[r2SCAN+rVV10] IrPt3 in Pm-3m: near-Fermi-level density of states (DOS, window half-width ≈ 0.2 eV) = 1.409 states/eV per atom, intraband plasma frequency ωp (isotropic average) = 8.344 eV, (ρλ)_avg over directions = 4.136 10⁻¹⁶ Ω m²
[r²SCAN] Sr4SnTe5 in I4/mmm, -0.75% uniaxial strain along [001] (remark: doubtful): direction-averaged optical dielectric constant = 9.018, zero-frequency electronic refractive index (directional average) = 3.003
[r²SCAN] Ru5Ag3 in Amm2: near-Fermi-level density of states (DOS, window half-width ≈ 0.2 eV) = 1.018 states/eV per atom
[HSEsol] rock-salt LiF: calculated bandgap = 11.4 eV; vs measured: band gap = 13.6 eV (direct)
[LDA] YSbS3 in P21/m (remark: doubtful): electron effective mass m* = 0.89 m_0
[SCAN] tetragonal aluminum nitride (AlN) in P42/mnm, -3% uniaxial strain along [110]: volume per atom = 11 A^3/atom; vs measured: unstrained AlN (P63mc): volume = 10.43 Å³/atom (diffraction)
[PET-OMAD-S (machine-learned potential)] hexagonal ordered Cu3In0.5Al0.5 in P-6m2: lowest zone-center optical phonon frequency (negative if imaginary) = 88.10 1/cm
[r²SCAN] tetragonal strontium gold copper silicide (SrAuCuSi2) in I-4m2, -0.8% uniaxial strain along [001]: near-Fermi-level density of states (DOS, window half-width ≈ 0.2 eV) = 0.299 states/eV per atom, energy relative to the unstrained structure = 0.459 meV per atom, stress along the uniaxial loading direction (positive for tension) = -1.029 GPa
[r2SCAN+D3(BJ)] monoclinic ordered Sn0.875Ge0.125AsSe in P2: volume per atom = 29 A^3/atom
[PET-OMAD-S (machine-learned potential)] tetragonal strontium palladium copper germanide (SrPdCuGe2) in I-4m2: bulk modulus B0 = 80 GPa
[r²SCAN] monoclinic O4 P1 Sc1 in P2/c: mass per unit volume = 4.157 g/cm³, ⟨dNN⟩ = 1.728 Å, lattice parameter a = 4.580 Å, unit-cell parameter b = 5.210 Å, lattice parameter c = 4.705 Å, conventional unit-cell parameter β = 95.37 °; vs measured: O4 P1 Sc1 (pretulite, I41/amd): density = 3.71 g/cm³ (calculated from X-ray cell)
[rVV10] monoclinic Br4 Co1 F4 Ni3 in Cm (remark: not the ground state): volume per atom = 19 A^3/atom
[HSE] orthorhombic Mn2 Se4 Si1 in Cmmm (remark: doubtful): calculated bandgap = 0.8 eV
[r²SCAN] cubic Sc-Au compound ScAu5 in F-43m: Poisson's ratio νH in the Hill approximation = 0.409, aggregate compressional wave velocity VP = 3.394 km s⁻¹, transverse wave speed cT in a polycrystalline solid = 1.332 km s⁻¹, θD^el = 169.1 K
[r²SCAN] rhombohedral rubidium sodium lithium arsenide (RbNaLiAs) in R3m (remark: doubtful: the gap is so narrow that the bands may be inverted): hole effective mass (harmonic mean over directions) = 0.673 m_0
[rVV10] tetragonal Au1 H4 N1 S4 W1 in I-4 (remark: without LO-TO splitting): ω_max(Γ) = 3244 1/cm
[WC] monoclinic rubidium lanthanum chloride (Rb3LaCl6) in C2/m (remark: doubtful: it includes the strain energy of another functional's geometry): formation energy per atom = -2.2 eV per atom
[HSEsol] orthorhombic ordered ScZn0.25Cd0.75Sn in Imm2 (remark: doubtful: it relaxed to a cell whose proportions differ from the given one's by over 8%): near-Fermi-level density of states (DOS, window half-width ≈ 0.4 eV) = 0.323 states/eV per atom, mixing enthalpy with respect to P63/mmc ScZnSn and P63/mmc ScCdSn = 5.012 meV per atom
[r²SCAN] orthorhombic scandium bismuth selenide (Sc3Bi2Se) in Immm: volume per atom = 25 A^3/atom
[DD-RSH-CAM+SOC] monoclinic Sc2O3: calculated bandgap = 6.6 eV; vs measured: Sc2O3 (cubic, Ia-3): band gap = 6.0 eV
[HSE] tetragonal V-Mo-Pd compound V2MoPd in P4/nmm, on the lattice of V2MoAu: near-Fermi-level density of states (DOS, window half-width ≈ 0.2 eV) = 0.476 states/eV per atom
[SevenNet-l3i5 (machine-learned potential)] orthorhombic hafnium tantalum boride (HfTaB4) in Pmmm: bulk modulus B0 = 274 GPa
[HSE] TiPt4Al in Cmmm, +3% biaxial strain in the (001) plane, other dimensions held: near-Fermi-level density of states (DOS, window half-width ≈ 0.2 eV) = 0.359 states/eV per atom, energy relative to the unstrained structure = 34.86 meV per atom, average of the two in-plane principal stresses (tension taken as positive) = 11.32 GPa
[r²SCAN] AlAsO4 in P3121, -0.75% biaxial strain in the (0001) plane: lowest zone-center optical phonon frequency (negative if imaginary) = 49.11 1/cm